## Ba4Ta2O9 (space group P63/m)
HSE06 hybrid DFT results
calculated energy gap: 5.60 eV

## PtMn intermetallic (space group Pm3̄m, no. 221)
r2SCAN-L results
remark: not the ground state
calculated energy gap: 0.00 eV
experiment: PtMn (P4/mmm): band gap = 0 eV (metallic, no gap)

## magnesium zinc nitride (MgZn₂N₂) (space group P3̄m1, no. 164), +2% isotropic strain within the (0001) plane
HSE06 hybrid DFT results
calculated energy gap: 1.45 eV

## Cs2PbI2At2 (space group I4/mmm), at 1.5 GPa
HSE06 hybrid DFT results
calculated energy gap: 2.09 eV

## lithium tantalum oxide (Li₇TaO₆) (space group R3, no. 146)
DFT-LDA results
calculated energy gap: 4.39 eV

## palladium silver boride (Pd₆Ag₂B) (space group Fm3̄m, no. 225)
HSE06 hybrid DFT results
calculated energy gap: 0.00 eV

## In4GaPAs4 (space group Imm2), -1.6% uniaxial strain along [010]
HSE06 hybrid DFT results
calculated energy gap: 0.60 eV

## BaS2 (space group I4/mcm), +0.5% biaxial strain in the (001) plane
DD-r2SCANH results
calculated energy gap: 2.91 eV
experiment: BaS2 (C2/c): band gap = 2.72 eV (nanostructure, diffuse reflectance)